First-principles data

Compound & Symmetry & System & Functional & Remark & Result & expt. \\
\hline
Zn2SrAs2 & I4/mmm, No. 139 & - & HSE06 & - & cell parameter a 4.052 Å; cell length c 13.41 Å; ρ_calc 5.554 g/cm³; mean distance to the closest neighbouring atom 2.729 Å; minimum interatomic distance 2.569 Å & - \\
Ca2Pd4Ga3Sb & P-4m2 & neutral Pd vacancy (site 2 of 3), 30-atom cell, from the pure elements & AM05 & doubtful: it includes the strain energy of another functional's geometry & formation energy 1.24 eV & - \\
GaPd2Mn & I4/mmm, No. 139 & neutral Mn_Pd defect, 32-atom supercell, referenced to the pure elements & SevenNet-l3i5 (machine-learned potential) & - & formation energy 1.10 eV & - \\
YSc2In3N6 & P4/mmm & neutral N vacancy (next to 6 In), 48-atom cell, from the pure elements & GGA-PBEsol & doubtful & formation energy 1.15 eV & - \\
LaGe & Cmcm & (100) surface, 4.5 Å film & r²SCAN & - & calculated E_gap 0.00 eV & bulk LaGe (Pnma): band gap = 0 eV (metallic, no gap) \\
PbKP & P63mc, No. 186 & neutral P_Pb defect, 24-atom supercell, referenced to the pure elements & BLYP & doubtful: it includes the strain energy of another functional's geometry & formation energy 0.52 eV & - \\
Cu3Al & Immm & - & HSEsol & - & calculated E_gap 0.00 eV & - \\
In2Ga3P5 & I-4m2 & (100) surface, 7.9 Å film & HSEsol+SOC & - & E_vac − E_VBM 5.66 eV & - \\
TaW2Mo & P4mm & - & PET-OMat-S (machine-learned potential) & - & c44 93.53 GPa; Poisson's ratio (Voigt–Reuss–Hill average) 0.322; polycrystalline longitudinal sound velocity 4.955 km/s; transverse elastic wave velocity in the polycrystal 2.537 km/s; Debye characteristic temperature from elastic data 332.4 K & - \\
gallium(II) sulfide & R-3m, No. 166 & Al_Ga defect, dopant: Al, 25% & DSH & - & calculated maximum bandgap in the neighbourhood of the Fermi energy 2.765 eV; calculated highest occupied to lowest unoccupied eigenvalue gap 2.765 eV & GaS (3-layer polytype, R-3m): band gap = 2.55 eV (film, room-temperature photoluminescence) \\
Sc3SiS2 & C2/m, No. 12 & Ti_Sc defect (site 1 of 2), substitution level 1/15 & r²SCAN+SOC & - & substitution energy E_sub 1.44 eV & - \\
Al2SiS & I-42d & Zn substituting for Al, 1 in 32 & r²SCAN0 & - & calculated highest occupied to lowest unoccupied eigenvalue gap 1.612 eV; total spin magnetic moment of the cell 1 Bohr magnetons; largest atomic spin magnetic moment 0.114 Bohr magnetons & - \\
BiAlO3 & - & (001) film, about 10 Å thick (on the ordered crystal's own axes), with Ga for the outermost Bi & GGA-PBEsol & - & mean distance to the closest neighbouring atom 1.869 Å; separation of the outermost nuclei along the surface normal 6.959 Å; shortest interatomic distance between a substituted site and the remainder of the film 1.887 Å & - \\
honeycomb layered Na3SbCo2O6 & - & (010) slab, 13.6 Å thick film & HSE06 & - & largest atomic spin magnetic moment 2.696 Bohr magnetons & - \\
Pt5Zn3V & Imm2, No. 44 & - & MACE-MPA-0 (machine-learned potential) & - & compression modulus 177 GPa & - \\
IrBaGe & P213, No. 198 & Ca_Ba defect, substitution level 1/8 & optPBE-vdW & - & near-Fermi-level density of states (DOS, window half-width ≈ 0.4 eV) 0.584 states/eV per atom & - \\
CuNi4Y2As3 & P-4m2, No. 115 & - & r²SCAN & - & cell parameter a 4.022 Å; cell length c 9.498 Å & - \\
Ga2Ti3Hf & Pmc21, No. 26 & - & GGA-PBEsol & - & lowest zone-centre optic mode frequency (negative when imaginary) 80.73 cm⁻¹ & - \\
RhInO3 perovskite & - & (100) slab, 8.1 Å thick film & GGA-PBEsol & - & conduction band minimum below the vacuum level 4.97 eV & - \\
Rb2SiH5F & I4mm, No. 107 & (100) slab, 11.4 Å thick film & HSE06 & - & surface energy per unit area 0.18 J/m² & - \\
Ir3Ru & Pm-3m, No. 221 & neutral V_Ru defect, 32 atoms per supercell & r²SCAN & - & near-Fermi-level density of states (DOS, window half-width ≈ 0.4 eV) 0.849 states/eV per atom & - \\
MoW2NbTe8 & P3m1, No. 156 & - & HSE03 & - & near-Fermi-level density of states (DOS, window half-width ≈ 0.4 eV) 0.264 states/eV per atom & - \\
TiZr3S8 & - & neutral V_Zr defect in a sheet, 36 atoms per supercell & MS0 & - & conduction band minimum below the vacuum level 5.28 eV & - \\
Ga2ZnGeO6 & P-3m1, No. 164 & neutral V_O defect (next to 3 Ga), 40-atom supercell, referenced to the pure elements & r²SCAN+D3(BJ) & - & formation energy 4.55 eV & - \\